HSE06 run on N2 Ta1 Y1 (R-3m, No. 166) finished: lowest optical phonon at the zone centre (negative if imaginary) = 127.5 cm⁻¹
r2SCAN run on Cl1 F2 Li1 (P63/mmc, No. 194) finished: mean electron mass = 0.95 electron masses
HSE06 run on CaAgSb (F-43m) finished: calculated smallest direct gap = 0.788 eV, hole mass (harmonic mean over directions) = 0.096 m_e [lab value: CaAgSb (Pnma): hole mass 0.5 m_e (polycrystal, 323 K, Seebeck and Hall data)]
r2SCAN run on B1 cadmium sulfide, under uniaxial strain of -0.5% in the [110] direction finished: volume = 20 Å³ per atom [lab value: unstrained CdS (F-43m): volume 24.81 Å³/atom (diffraction)]
r2SCAN run on In1 N3 Sc1 Y1 (P2/m, No. 10) finished: energy of formation = -1.3 eV per atom
r2SCAN run on Fr2 H6 K3 Rb1 (Cm, No. 8) finished: static permittivity = 9
SevenNet-0 (machine-learned potential) run on Heusler NbRu2Al, under uniaxial strain of -1.6% in the [001] direction finished: lowest optical phonon at the zone centre (negative if imaginary) = 28.23 cm⁻¹
PBEsol run on Al2 Co6 In1 Zr3 (Immm, No. 71) finished: energy of mixing from ZrCo2Al and ZrCo2In in the Fm-3m structure = 2.228 meV/atom, Poisson's ratio (Hill average) = 0.292, longitudinal speed of sound in a polycrystal = 6.024 km/s, transverse speed of sound in a polycrystal = 3.266 km/s, elastic Debye temperature = 451.1 K
r2SCAN run on Co3 Ir1 Sc6 Sn2 (I4mm, No. 107) (remark: doubtful: it relaxed to a cell whose proportions differ from the given one's by over 8%) finished: calculated band gap = 0.0 eV
PET-OMat-S+D3(BJ) (machine-learned potential) run on YScAl2N4 (C2/m), +4.5% biaxial strain in the (001) plane, other dimensions held finished: energy relative to the unstrained cell = 58.06 meV/atom, mean in-plane stress, positive in tension = 17.52 GPa
r2SCAN run on ThCr2Si2-type LaPd2As2 finished: volume = 20 Å³ per atom
MACE-MPA-0 (machine-learned potential) run on Be1 Cd1 Ge2 P4 (I-4, No. 82) finished: shear modulus (Hill average) = 27.55 GPa, Young's modulus (Hill average) = 72.73 GPa, elastic constant C11 = 90.84 GPa, elastic constant C12 = 51.69 GPa, elastic constant C13 = 56.71 GPa, elastic constant C33 = 94.99 GPa
MACE-MPA-0 (machine-learned potential) run on TiNbGe2Si2 (C2) finished: energy of formation = -0.5 eV per atom
PET-MAD-S 1.6 (machine-learned potential) run on Ti8PbGe3 (Imm2), at 7.5 GPa finished: volume = 16 Å³ per atom
vdW-DF3-opt2 run on Ge1 Ir6 Si1 (I-42m, No. 121) finished: density of states within about 0.4 eV of the Fermi level = 0.628 states/eV per atom, energy of mixing from Ir3Si and Ir3Ge in the I4/mcm structure = 2.507 meV/atom
r2SCAN run on Al4 Au4 Ti3 Zr1 (C2/m, No. 12) finished: mean distance from Ti to its 14 nearest neighbours = 2.942 Å, mean distance from Zr to its 14 nearest neighbours = 2.999 Å
SevenNet-0 (machine-learned potential) run on Al3 In1 P2 Sb2 (Cm, No. 8), (001)-plane biaxial strain: +1% finished: energy relative to the unstrained cell = 1.313 meV/atom, mean in-plane stress, positive in tension = 0.797 GPa
PBEsol run on Hf4 In1 Mg1 Nb4 (Cmmm, No. 65) finished: elastic Debye temperature = 268.1 K
HSE06 run on Ga2AlAsSb2 (P3m1), +2.25% uniaxial strain along [0001] finished: volume = 27 Å³ per atom
PET-MAD-S 1.6 (machine-learned potential) run on Ca1 P2 Zn2 (P-3m1, No. 164), under uniaxial strain of +1.5% in the [11-20] direction finished: energy relative to the unstrained cell = 1.683 meV/atom, uniaxial stress, positive in tension = 1.869 GPa
r2SCAN run on CaInO2I (C2/m) finished: volume = 21 Å³ per atom
MACE-MPA-0 (machine-learned potential) run on IrNiCu (P3m1) finished: volume = 13 Å³ per atom
r2SCAN run on Ag1 Al1 Ge1 S1 Se3 (P1, No. 1) finished: volume = 25 Å³ per atom
r2SCAN run on Au1 Pd5 Ta4 (Cmmm, No. 65) finished: density = 14.99 g/cm³, mean distance to the nearest neighbour = 2.781 Å, lattice constant a = 4.012 Å, lattice constant b = 20.06 Å, lattice constant c = 3.999 Å, mean distance from the Au site to its 12 nearest neighbours = 2.870 Å
Stillinger-Weber (force field) run on Cd1 Hg1 Se4 Zn2 (P-42m, No. 111) finished: elastic constant C44 = 27.00 GPa, Poisson's ratio (Hill average) = 0.309, longitudinal speed of sound in a polycrystal = 3.857 km/s, transverse speed of sound in a polycrystal = 2.026 km/s, elastic Debye temperature = 230.0 K
PBEsol+U+SOC run on xenotime-type gadolinium arsenate, +3.38% [110]/[001] shear strain finished: net moment = 1.2 μB per atom
HSE06 run on Ni3 Sn4 (C2/m, No. 12) finished: density of states within about 0.2 eV of the Fermi level = 0.294 states/eV per atom
HSE06 run on Ga1 Ni2 Pd1 (P4/mmm, No. 123), (110)-plane biaxial strain: +0.8% (remark: doubtful: it relaxed to a cell whose proportions differ from the given one's by over 8%) finished: volume = 13 Å³ per atom
BEEF-vdW run on calcium sulfide (P63/mmc, No. 194) finished: volume = 24 Å³ per atom [lab value: CaS (Fm-3m): volume 23.03 Å³/atom (diffraction)]
HSE06 run on Zn2GeO4 (Imma), on the lattice of Zn2SiO4 finished: calculated smallest direct gap = 3.336 eV [lab value: unstrained Zn2GeO4 (R-3): band gap 4.68 eV]
PBEsol run on SrCaZrPbO6 (R3), -1.6% uniaxial strain along [1-100] finished: energy relative to the unstrained cell = 1.949 meV/atom, uniaxial stress, positive in tension = -2.793 GPa
PET-OMat-S (machine-learned potential) run on Er3 Sb2 Te1 (P-3m1, No. 164) finished: shear modulus (Hill average) = 32.73 GPa, Young's modulus (Hill average) = 82.97 GPa, elastic constant C11 = 102.7 GPa, elastic constant C12 = 30.99 GPa, elastic constant C13 = 45.99 GPa, elastic constant C33 = 84.09 GPa